Simulation summary

At the PET-OMat-S (machine-learned potential) level, tetragonal Cd1 Hg1 Te2 (P4/nmm, no. 129) (2/2 superlattice) shows a mean atomic volume of 29.1 Å³/atom. According to GGA-PBEsol, LaYCd6 (P4/nmm) (2 + 2 superlattice) has a mean atomic volume of 22.9 Å³/atom. According to r2SCAN+rVV10, rhombohedral Ni4 Ti1 (R-3m, no. 166) (remark: doubtful: it includes the strain energy of another functional's geometry) has an E_f of 0.04 eV atom⁻¹. According to PET-OMat-S (machine-learned potential), orthorhombic Co1 Ir1 W2 (Pmma, no. 51) (2/2 superlattice) has a mean atomic volume of 14.3 Å³/atom. According to HSE06+D3(BJ), rhombohedral H1 Nb1 S1 Se1 (R3m, no. 160) (2/2 superlattice) has a mean atomic volume of 14.8 Å³/atom. According to GGA-PBEsol, LaCoBi2 (P4/nmm) has a net magnetic moment μ of 0.24 Bohr magnetons per atom. According to r²SCAN, cubic Al1 Co1 Mn2 (F-43m, no. 216) (remark: doubtful: two programs disagree under PBEsol) has a n at 589 nm of 2.619 and an absorption index k at 589 nm of 2.518. At the r²SCAN level, 2H-carborundum shows a mean atomic volume of 10.3 Å³/atom. Measurements on it find a volume of 10.34 Å³/atom (diffraction).